DFT results

Crystal & Space group & Case & experiment & Theory & Remark & Result \\
\hline
cubic GaIrTiZn & F4̄3m & with the lattice vectors of MgTiIrGa & - & HSE06 & - & calculated band gap 0.62 eV \\
PdNiF6 & R-3 & +0.75% shear strain between [0001] and [11-20] & - & r2SCANh & - & calculated band gap 2.93 eV \\
orthorhombic WMoZr₂Ge₄Si₄ & C222 & - & - & HSE06 & - & energy of formation -0.32 eV per atom \\
Pt2AgGa2 & P-3m1 & on the lattice of Pt2ZnGa2 & - & HISS & - & calculated band gap 0.00 eV \\
orthorhombic Ni₃Mo & Pmmn & - & - & HSE06 & - & energy of formation 0.07 eV per atom \\
monoclinic Al₂GaInP₂Sb₂ & P2 & - & - & PBEsol & doubtful: the gap is so narrow that the bands may be inverted & mean electron mass 0.10 electron masses \\
hexagonal GaSrSi & P6̄m2 & - & - & AM05 & - & resistivity times mean free path, ρλ (in the basal plane) 15.68 10⁻¹⁶ Ω m²; resistivity times mean free path, ρλ (along c) 30.13 10⁻¹⁶ Ω m² \\
cubic HgCa₃F₈ & Pm3̄m & - & - & LDA & - & hole mass (harmonic mean over directions) 2.215 m_e; shear modulus (Hill average) 39.52 GPa; Young's modulus (Hill average) 105.3 GPa; highest zone-centre vibration of the computed cell 410.8 cm⁻¹; energy of mixing from CaF2 and HgF2 in the Fm-3m structure -0.063 meV/atom; Poisson's ratio (Hill average) 0.333 \\
Ti2Pd2GeSi & R3m & - & - & HSEsol & - & calculated band gap 1.04 eV \\
monoclinic PZT 50/50 (Pb₂ZrTiO₆) & Cm & - & - & HSE06 & - & volume 13.8 Å³ per atom \\
rhombohedral In₄PBiSb₂ & R3m & - & - & r2SCAN & without LO-TO splitting & top optical phonon 294 cm⁻¹ \\
tetragonal Zn₃PdRh₂ & P4/mmm & P = 12 GPa & - & optB86b-vdW & - & density of states within about 0.2 eV of the Fermi level 0.385 states/eV per atom \\
TiWZn4 & F-43m & - & - & PBEsol & - & density of states within about 0.2 eV of the Fermi level 0.441 states/eV per atom \\
B19 WIr & Pmma & -0.75% biaxial strain in the (010) plane & unstrained WIr (Pmma): volume = 14.78 Å³/atom (diffraction) & vdW-DF2 & - & volume 16.1 Å³ per atom \\
rhombohedral HfMgN₂ & R3̄m & uniaxially strained by -0.5% along [0001] & - & OFR2 & - & volume 11.0 Å³ per atom \\
TiMo2N & P4/nmm & - & - & r2SCAN & - & resistivity at 300 K 36.5 μΩ cm \\